Calculated properties

formula	space group	case	theory	remark	result	expt.
ordered PdBr0.5Cl1.5	No. 2	-	HSE06	-	theoretical min. direct gap 2.14 eV	-
KAg2SiTe4	No. 121	-	r²SCAN	-	formation energy per atom -0.34 eV per atom	-
Hf6SnBAs	P-6	-	r²SCAN	-	formation energy per atom -0.63 eV per atom	-
ordered Cs0.5Rb0.5Cl	No. 51	-	r2SCAN+rVV10	-	theoretical bandgap 5.93 eV	-
CoSi3BP4	P1	-	PBE	-	ρ 3.47 g/cc; energy relative to competing phases 20 meV atom⁻¹; cohesive energy E_c 4.66 eV per atom	-
MgZrRu2	No. 225	-	r²SCAN	-	formation energy per atom -0.32 eV per atom	-
Sc4N2S3	No. 12	compare: mixture	LDA against the same mixture	-	energy above the competing phase assemblage in the local-density approximation 61 meV atom⁻¹	-
Cu2HfTeS2	No. 12	-	r²SCAN	-	formation energy per atom -0.82 eV per atom	-
CoScF6	No. 14	-	r2SCAN+U	-	maximum atomic magnetic moment μ_max 3.12 μ_B; magnetization 0.00 T; ferromagnetic stabilization energy relative to the lowest competing magnetic order -113.8 meV per magnetic atom	-
γ-CsPbI3	No. 62	-	r²SCAN	-	ρ 4.90 g/cc; energy relative to competing phases 16 meV atom⁻¹; cohesive energy E_c 2.65 eV per atom	-
LaPtSn	No. 194	-	PBE	-	volume per atom 25.0 A^3/atom	LaPtSn (Pnma): volume = 23.63 Å³/atom (diffraction)
Ca(N3)2	I422	-	r²SCAN	-	ρ 2.24 g/cc; energy relative to competing phases 107 meV atom⁻¹; cohesive energy E_c 4.57 eV per atom	Ca(N3)2 (Fddd): density = 2.2 g/cm³
KSr2GdTe4	No. 139	transition: Néel	r2SCAN+rVV10 fit to orders, mean field	-	molecular-field Néel point (fit to ordered spin states) 21 K	-
Zn3Sn7	No. 2	-	r²SCAN	-	magnetization M 0.00 μB per atom	-
BiCl3	No. 173	-	r2SCAN+rVV10	-	magnetization M 0.00 μB per atom	-
inverse spinel NiFe2O4	No. 74	-	HSE06	-	maximum atomic magnetic moment μ_max 4.00 μ_B; magnetization 0.32 T; ferromagnetic stabilization energy relative to the lowest competing magnetic order -197 meV per magnetic atom	NiFe2O4 (inverse spinel, Fd-3m): ordered moment = 4.73 μB (for Fe, octahedral B site, neutron diffraction); NiFe2O4 (spinel, Fd-3m): saturation magnetisation = 0.34 T (293 K)
stetindite (CeSiO4)	-	-	r²SCAN	-	volume per atom 12.7 A^3/atom	volume = 12.49 Å³/atom (diffraction)
CaY2Be3Si3	No. 189	-	r²SCAN	-	formation energy per atom -0.59 eV per atom	-
FeMoCl6	No. 163	-	r2SCAN+U+rVV10	-	formation energy per atom -1.19 eV per atom	-
K2NiF4-type Ba2ZrS4	-	-	r2SCAN+rVV10	-	magnetization M 0.00 μB per atom	-
LaBe2C2	No. 127	-	r²SCAN	-	volume per atom 13.1 A^3/atom	-
MoSi2O5(PO4)	No. 37	-	r2SCAN+U	-	formation energy per atom -2.61 eV per atom	-
Rb2Mn5S6	Cm	-	r²SCAN	-	magnetization M 0.00 μB per atom	-
YPdGa	No. 62	-	r²SCAN	-	formation energy per atom -0.94 eV per atom	-
Na2AuSb	No. 63	-	r²SCAN	-	ρ 5.90 g/cc; energy relative to competing phases -51 meV atom⁻¹; cohesive energy E_c 2.58 eV per atom	-
LiCaAs	No. 62	-	r2SCAN+rVV10	-	shear modulus μ 12 GPa; modulus of elasticity in tension 30 GPa	-
DyPtP	No. 187	-	PBE	4f levels left out	theoretical bandgap 0.00 eV	-
double perovskite Pr2MgIrO6	-	-	r²SCAN	-	volume per atom 12.3 A^3/atom	-
Tl4Ca3O9	No. 12	-	HSE06	-	theoretical bandgap 1.69 eV	-
V2O5	No. 12	element: Li	r2SCAN+rVV10	-	average binding energy of interstitial Li 3.80 eV per atom; average lithium insertion voltage 3.80 V; volume increase of the Li-filled structure relative to the unfilled host -2.6 %; incorporated Li content x (atoms/f.u.) 0.5; ΔE vs. competing phases (Li-filled host) 16 meV atom⁻¹	-
MoF3	No. 190	-	r²SCAN	-	magnetization M 0.00 μB per atom	-
RuBr2F2	Cmmm	-	r2SCAN+rVV10	-	ρ 5.10 g/cc; energy relative to competing phases -58 meV atom⁻¹; cohesive energy E_c 3.49 eV per atom	-